Task: estimate the DFT (PBEsol) result for the gallium bismuth antimonide Ga4Bi3Sb (space group P-43m).
Answer: volume 30.9 Å³/atom

Task: estimate the AM05 result for CLaO (space group C2/m).
Answer: volume 17.0 Å³/atom

Q: What does r2SCAN-L give for the copper silver phosphide CuAgP (space group F-43m)?
A: The volume is 16.4 Å³/atom.

Task: estimate the hybrid DFT (HSE06) result for SnPbGe3Si3 (space group Pm) (+1% biaxial strain in the (001) plane).
Answer: volume 25.3 Å³/atom

Q: What does hybrid DFT (HSE06) give for TaPtSi (space group P63mc)?
A: The volume is 15.3 Å³/atom.

Q: What does BEEF-vdW give for At2BaCaH2O2 (space group Cm)?
A: The volume is 27.1 Å³/atom.

Q: What does SG4 give for Pb4SeSnTe4 (space group C2/m)?
A: The volume is 31.6 Å³/atom.

Q: What does DFT-LDA give for GaBr2I (space group P-1) (at 2 GPa)?
A: The volume is 27.7 Å³/atom.

Q: What does PBEsol+D3(BJ) give for Al3Bi2GaP2 (space group R3m) (under biaxial strain of -1.5% in the (0001) plane)?
A: The volume is 24.3 Å³/atom.

Task: estimate the r2SCAN+rVV10 result for CdCu2S2Se2Sn (space group C2) (under biaxial strain of +0.75% in the (001) plane).
Answer: volume 22.6 Å³/atom

Q: What does DFT (r2SCAN) give for ZrVNbN3 (space group P3m1)?
A: The volume is 10.5 Å³/atom.

Q: What does GFN1-xTB (tight binding) give for wurtzite InN (space group P63mc)?
A: The volume is 17.4 Å³/atom.
In experiments on InN (P63mc), the volume is 15.39 Å³/atom (diffraction).

Q: What does SCAN+rVV10 give for TiNbAlC (space group P-6m2)?
A: The volume is 14.0 Å³/atom.

Task: estimate the DFT (r2SCAN) result for KCsS (space group P63/mmc).
Answer: volume 35.1 Å³/atom

Task: estimate the rVV10 result for Hf2S8SeTe (space group P-1).
Answer: volume 23.3 Å³/atom

Q: What does DFT (PBEsol) give for intermetallic BaPt2Cd2 (space group I4/mmm) (under an applied pressure of 3 GPa)?
A: The volume is 22.2 Å³/atom.

Task: estimate the DFT (PBEsol) result for BaCaIn2N2 (space group Imma).
Answer: volume 20.6 Å³/atom

Task: estimate the PET-OMAD-S (machine-learned potential) result for intermetallic MgMoPt6 (space group P4/mmm).
Answer: volume 15.0 Å³/atom

Q: What does DFT (PBEsol) give for the zirconium rhenium tin sulfide ZrReSn2S8 (space group C2/m)?
A: The volume is 22.4 Å³/atom.

Task: estimate the r2SCAN+D3(BJ)-ATM result for intermetallic MgHf2Ir3 (space group P4/mmm).
Answer: volume 16.5 Å³/atom

Q: What does MEAM (force field) give for D03-ordered AlFe3?
A: The volume is 11.9 Å³/atom.

Q: What does DFT (PBEsol) give for the calcium aluminum nitride Ca2AlN4 (space group I4/mmm)?
A: The volume is 12.3 Å³/atom.

Task: estimate the r2SCAN+rVV10+SOC result for intermetallic AuAg2Zn (space group I4/mmm).
Answer: volume 16.2 Å³/atom

Task: estimate the PET-OMat-S (machine-learned potential) result for Sr2CaIn2As4 (space group C2/m).
Answer: volume 29.9 Å³/atom

Task: estimate the r2SCAN+rVV10 result for the cesium rubidium rhenium oxide CsRb2ReO4 (space group I-4).
Answer: volume 21.3 Å³/atom

Q: What does DFT (PBEsol) give for the titanium vanadium molybdenum oxide TiV2MoO6 (space group R3) (under biaxial strain of +1.2% in the (11-20) plane)?
A: The volume is 10.0 Å³/atom.

Q: What does DFT (r2SCAN) give for Al4PAs3 (space group R3m)?
A: The volume is 22.2 Å³/atom.

Task: estimate the r2SCAN-L result for W4TiC5 (space group P-6m2).
Answer: volume 10.6 Å³/atom

Q: What does DFT (PBEsol) give for the barium scandium phosphide BaScP (space group P4/nmm)?
A: The volume is 30.4 Å³/atom.

Q: What does SG4 give for the zinc tin sulfide Zn2SnS4 (space group I-42m)?
A: The volume is 21.8 Å³/atom.

Q: What does PET-OMat-S (machine-learned potential) give for BHgMg2N3 (space group P63/mmc)?
A: The volume is 14.4 Å³/atom.

Q: What does DFT (PBEsol) give for the erbium manganese silicide ErMn2Si2 (space group I4/mmm)?
A: The volume is 15.0 Å³/atom.